monoclinic ordered Mg0.25Cd0.5Zn0.25O [Pm], under uniaxial strain of +3% in the [001] direction
functional: PBEsol
average volume per atom: 13.7 Å³/atom

Sc3GaO6 [R3]
functional: PET-OMAD-S (machine-learned potential)
average volume per atom: 11.1 Å³/atom

monoclinic ordered In0.75Ga0.25Sb [Cm], ε_biax = -1.5% in the (001) plane
functional: PBE
average volume per atom: 34.3 Å³/atom

orthorhombic ZnNi4O5 [Immm], ε_biax = -0.75% in the (001) plane
functional: PET-OMat-S (machine-learned potential)
average volume per atom: 9.5 Å³/atom

hexagonal CuCo [P-6m2], ε_biax = +0.8% in the (10-10) plane
functional: MEAM (force field)
average volume per atom: 11.7 Å³/atom

tetragonal Al2YLaO6 [I-42m], ε_biax = +2.4% in the (001) plane
functional: PBEsol
average volume per atom: 10.7 Å³/atom

HfCrC [P3m1]
functional: PBEsol
average volume per atom: 12.5 Å³/atom

Zn5S2Se2Te [R3m]
functional: Stillinger-Weber (force field)
average volume per atom: 23.0 Å³/atom

LiMnNbO4 [P4322]
functional: PBEsol
remark: not the ground state
average volume per atom: 11.3 Å³/atom

trigonal MoNbS3Se [P3m1], ε_biax = -2.4% in the (10-10) plane
functional: GFN1-xTB (tight binding)
average volume per atom: 16.6 Å³/atom

cubic CaH2 [Fm-3m]
functional: vdW-DF-C09
average volume per atom: 13.0 Å³/atom
expt.: CaH2 (Pnma): volume 12.23 Å³/atom (293 K, diffraction)

tetragonal PbCu2GeSe4 [I-4]
functional: PBEsol
average volume per atom: 24.8 Å³/atom

monoclinic AlGa3InY3N8 [Pm], under uniaxial strain of +2% in the [001] direction
functional: PET-OMAD-S+D3(BJ) (machine-learned potential)
average volume per atom: 13.8 Å³/atom

trigonal Y2NAs [P3m1]
functional: PBEsol
average volume per atom: 24.0 Å³/atom

trigonal ZrSSe [P-3m1]
functional: GFN1-xTB (tight binding)
remark: doubtful: it relaxed to a cell whose proportions differ from the given one's by over 8%
average volume per atom: 22.9 Å³/atom

NbCu [R-3m]
functional: PBEsol
average volume per atom: 14.9 Å³/atom

SrCaTi2O6 [P4/mmm], at 8 GPa
functional: PET-OMat-S (machine-learned potential)
average volume per atom: 11.5 Å³/atom

rhombohedral ordered Mg0.5Zn0.5O [R-3m]
functional: PBEsol
average volume per atom: 9.5 Å³/atom

monoclinic ZnMg5O6 [C2/m], ε_biax = -1.2% in the (001) plane
functional: rigid-ion Morse (force field)
average volume per atom: 9.3 Å³/atom

trigonal ordered Sn1.5Ge0.5C [P3m1]
functional: PET-OMAD-S (machine-learned potential)
average volume per atom: 19.4 Å³/atom

AuCu3-type YTl3 [Pm-3m]
functional: r2SCAN
average volume per atom: 26.5 Å³/atom
expt.: volume 25.71 Å³/atom (diffraction)

orthorhombic FeTiO4 [C222], under uniaxial strain of +1.5% in the [110] direction
functional: PBEsol
average volume per atom: 10.8 Å³/atom

AlBN2 [R3m], +1% biaxial strain in the (0001) plane
functional: r2SCAN
average volume per atom: 8.3 Å³/atom

hexagonal ThSi [P6_3/mmc], under uniaxial strain of -1.5% in the [0001] direction
functional: r2SCAN
average volume per atom: 33.5 Å³/atom
expt.: unstrained ThSi (Pnma): volume 24.08 Å³/atom (diffraction)

tetragonal ordered BaZr0.5Ti0.5O3 [P4/mmm], under 8 GPa pressure
functional: PBEsol
average volume per atom: 13.1 Å³/atom

T′-CuLa2O4 [I4/mmm], under uniaxial strain of +1.2% in the [110] direction
functional: PET-OMat-S (machine-learned potential)
average volume per atom: 14.7 Å³/atom
expt.: unstrained CuLa2O4 (Cmce): volume 13.63 Å³/atom (diffraction)

tetragonal Zr2Cu
functional: PBE
average volume per atom: 19.5 Å³/atom
expt.: volume 19.33 Å³/atom (diffraction)

cubic AlCo [P2_13]
functional: SevenNet-0 (machine-learned potential)
average volume per atom: 12.1 Å³/atom

CsCl-type AlSc, ε_biax = +1.5% in the (111) plane
functional: PBE
average volume per atom: 20.1 Å³/atom

tetragonal Ta3Mg2NaO10 [P4/mmm]
functional: r2SCAN
average volume per atom: 13.8 Å³/atom

monoclinic ordered Hf0.25Zr0.5Ti0.25Si [Pm]
functional: PBE
average volume per atom: 17.0 Å³/atom

cubic NbAlBa2O6 [Fm-3m]
functional: SevenNet-0+D3(BJ) (machine-learned potential)
average volume per atom: 12.9 Å³/atom